DFT results

compound	space group	system	method	remark	result	experiment
KB3S5	P1	-	GGA-PBEsol	-	atomic volume 20.4 Å³ per atom	-
Zr2Nb2C3	C2/m	-	r2SCAN+rVV10	-	atomic volume 13.7 Å³ per atom	-
ZrNbTi2V2Ru2	P-4m2	-	r²SCAN	-	ΔH_f -0.33 eV/atom	-
Na2AuCoO4	Pm	external pressure of 2 GPa	PET-OMat-S+D3(BJ) (machine-learned potential)	-	atomic volume 13.2 Å³ per atom	-
copper germanium telluride (Cu2GeTe3)	Imm2	-0.5% axial strain in the [001] direction	DFT-LDA	-	density of states within about 0.2 eV of the Fermi energy 0.183 states/eV per atom	-
Sn2GeTeSe3	P1	P1 order with 42% unlike pairs	HSE	-	theoretical energy gap 0.00 eV	-
Cs3RuO4	I4/mmm	-	TM	-	net magnetization 0.12 μB per atom	-
SrMn3O4	P4/mmm	-	r²SCAN	doubtful	spin polarisation in the vicinity of the Fermi level -8.43 %	-
HfZr2TiN4	Fmmm	-	r²SCAN	-	ΔH_f -1.90 eV/atom	-
Ti3PbO	Pm-3m	lattice parameters set to Ti3SnO values	r²SCAN	-	net magnetization 0.76 μB per atom	-
Cs2CaMgAg2S4	C222	-	r²SCAN	-	median of the energy distribution of optical transitions 6.216 eV	-
AuIn2	Pnma	-	r²SCAN	-	unit-cell edge length a 7.523 Å; unit cell dimension b 4.174 Å; c lattice constant 8.615 Å; ρ 10.47 g/cm^3; mean nearest-neighbor separation 2.823 Å; shortest In–neighbor distance in the first coordination shell 2.750 Å	AuIn2 (Fm-3m): density 10.3 g/cm³
WGa8	I4/mmm	-	HSEsol	-	theoretical energy gap 0.00 eV	-
thortveitite-type lutetium pyrosilicate	-	external pressure of 1.5 GPa	PET-OMAD-S (machine-learned potential)	-	atomic volume 12.6 Å³ per atom	Lu2Si2O7 (C2/m) at ambient pressure: volume 12.51 Å³/atom (293 K, diffraction)
Cr6GaP	Pm-3	-	MS1	-	atomic volume 11.2 Å³ per atom	-
Mg2CdCl6	C2/m	-	rev-vdW-DF2	-	theoretical E_g^dir 4.101 eV	-